HSE06 hybrid DFT run on FeSi [Pm-3m] (remark: doubtful: the k-mesh, or the interpolation on it, may be too coarse) finished: mean density of states in a window of roughly ±0.2 eV centred on E_F = 0.046 states/eV per atom
HSE06 hybrid DFT run on V5Se4 [I4/m], on the lattice of Ta5Se4 finished: calculated energy band gap = 0.0 eV
PBEsol+DMFT run on MoNbSe2Te2 [P3m1] finished: calculated energy band gap = 0.0 eV
r2SCAN meta-GGA run on TaCrIr6 [P4/mmm] finished: atomic volume = 14 Å3/atom
r2SCAN meta-GGA run on Cr3VAl4 [P4/mmm] finished: mean density of states in a window of roughly ±0.2 eV centred on E_F = 0.500 states/eV per atom, spin polarization ratio near the Fermi energy = 23.69 %, maximum spin magnetic moment on a single atom = 2.888 μ_B
r2SCAN meta-GGA run on BaCaMn8As4 [P2/m] (remark: doubtful: the cells may be in different spin or electronic states, so their differences needn't come from the stated change) finished: ρ = 5.377 g cm⁻³, mean nearest-neighbour distance = 2.659 Å, a = 7.701 Å, unit-cell edge length b = 4.412 Å, c = 8.699 Å, ∠(a, c) of the conventional cell = 106.7 degrees
MS-PBEl run on CsCuF4 [P4/mmm] (remark: doubtful: it includes the strain energy of another functional's geometry) finished: ΔE_f = -1.8 eV per atom
PET-OMat-S (machine-learned potential) run on Mn2AlB2 MAB phase, +2.4% biaxial strain in the (001) plane finished: atomic volume = 9 Å3/atom; vs experiment: unstrained Mn2AlB2 (Cmmm): volume = 9.35 Å³/atom (diffraction)
r2SCAN meta-GGA run on fergusonite LuNbO4 [C2/c], +1% uniaxial strain along [010] finished: electron effective mass = 1.80 m0
RPA@PBEsol run on MgVRh2 [Fm-3m] (remark: doubtful: it includes the strain energy of another functional's geometry) finished: ΔE_f = -0.4 eV per atom
r2SCAN meta-GGA run on Zr4HfTaMo2C8 [C2/m], -1% biaxial strain in the (001) plane finished: mean density of states in a window of roughly ±0.4 eV centred on E_F = 0.319 states/eV per atom, total energy per atom referenced to zero strain = 4.369 meV/atom, average of the two in-plane principal stresses (tension taken as positive) = -5.851 GPa
HSE06+D3 run on C6H5BrN2 [P-1], at 4 GPa (remark: doubtful) finished: electron effective mass = 1.67 m0